Lattice constant a, by material and method

### RbEuS2 (R-3m)
| source | value | notes |
|---|---|---|
| DFT (PBEsol) | 4.129 Å | calculated |
| expt. | 4.119 Å | α-NaFeO2 type, X-ray diffraction |
| expt. | 4.126 Å | - |

### PbFCl-type SrFBr
| source | value | notes |
|---|---|---|
| DFT (PBEsol) | 4.185 Å | calculated |
| DFT (r2SCAN) | 4.225 Å | calculated |
| DFT (PBE) | 4.232 Å | calculated |
| expt. | 4.218 Å | PbFCl type |
| expt. | 4.217 Å | - |

### SrGe3 (I4/mmm)
| source | value | notes |
|---|---|---|
| DFT (r2SCAN) | 7.714 Å | calculated |
| expt. | 7.787 Å | 293 K, synchrotron powder XRD |
| expt. | 7.78 Å | - |

### antiperovskite Sr3SnO (Pm-3m)
| source | value | notes |
|---|---|---|
| DFT (r2SCAN) | 5.147 Å | calculated |
| DFT (PBEsol) | 5.092 Å | calculated |
| DFT (PBE) | 5.179 Å | calculated |
| expt. | 5.137 Å | 300 K, synchrotron powder XRD |

### scheelite ErVO4
| source | value | notes |
|---|---|---|
| DFT (PBEsol) | 4.992 Å | calculated |
| expt. | 5.003 Å | scheelite, high-pressure form |

### Sc6FeSb2 (P-62m)
| source | value | notes |
|---|---|---|
| DFT (PBEsol) | 7.561 Å | calculated |
| expt. | 7.587 Å | diffraction |

### Ag2ZnSnS4 (I-42m)
| source | value | notes |
|---|---|---|
| DFT (r2SCAN) | 5.482 Å | calculated |
| DFT (PBE) | 5.564 Å | calculated |
| DFT (PBEsol) | 5.473 Å | calculated |
| hybrid DFT (HSE06) | 5.514 Å | calculated |
| expt. | 5.786 Å | pirquitasite, stannite type |

### wurtzite CdS
| source | value | notes |
|---|---|---|
| DFT (r2SCAN) | 4.167 Å | calculated |
| revTPSS | 4.184 Å | calculated |
| DFT (PBEsol) | 4.13 Å | calculated |
| DFT-LDA | 4.086 Å | calculated |
| hybrid DFT (HSE06) | 4.172 Å | calculated |
| vdW-DF2 | 4.293 Å | calculated |
| PBE0 | 4.167 Å | calculated |
| DFT (PBE) | 4.2 Å | calculated |
| expt. | 4.137 Å | hexagonal |

### cubic antiperovskite Ca3NSb
| source | value | notes |
|---|---|---|
| DFT (PBE) | 4.873 Å | calculated |
| DFT (PBEsol) | 4.81 Å | calculated |
| expt. | 4.854 Å | cubic antiperovskite |

### Hf2In5 (P4/mbm)
| source | value | notes |
|---|---|---|
| DFT (r2SCAN) | 10.32 Å | calculated |
| expt. | 10.247 Å | single crystal, single-crystal X-ray diffraction |

### τ-Nb2Co21B6
| source | value | notes |
|---|---|---|
| DFT (PBE) | 10.49 Å | calculated |
| expt. | 10.52 Å | Cr23C6 type (tau) |

### 6H-perovskite Ba3Ru2FeO9
| source | value | notes |
|---|---|---|
| PBE+U | 5.782 Å | calculated |
| expt. | 5.725 Å | 6H perovskite |
| expt. | 5.731 Å | 6H hexagonal perovskite, 300 K, powder XRD |
| expt. | 5.729 Å | - |
| expt. | 5.726 Å | - |

### TiAs (P63/mmc)
| source | value | notes |
|---|---|---|
| DFT (PBEsol) | 3.598 Å | calculated |
| DFT (r2SCAN) | 3.641 Å | calculated |
| DFT (PBE) | 3.651 Å | calculated |
| expt. | 3.643 Å | hexagonal TiP-type, 300 K, powder XRD |
| expt. | 3.64 Å | powder |
| expt. | 3.642 Å | powder XRD |

### CeZn5 (P6/mmm)
| source | value | notes |
|---|---|---|
| DFT (PBEsol) | 5.262 Å | calculated |
| expt. | 5.42 Å | hexagonal |
| expt. | 5.416 Å | diffraction |
| expt. | 5.43 Å | diffraction |

### Sc2BC2 (I4/mmm)
| source | value | notes |
|---|---|---|
| DFT (r2SCAN) | 3.34 Å | calculated |
| DFT (PBE) | 3.33 Å | calculated |
| DFT (PBEsol) | 3.297 Å | calculated |
| expt. | 3.326 Å | diffraction |

### CeCo2P2 (I4/mmm)
| source | value | notes |
|---|---|---|
| DFT (PBEsol) | 3.835 Å | calculated |
| expt. | 3.889 Å | 2 K, neutron powder diffraction |
| expt. | 3.894 Å | 295 K, powder X-ray diffraction |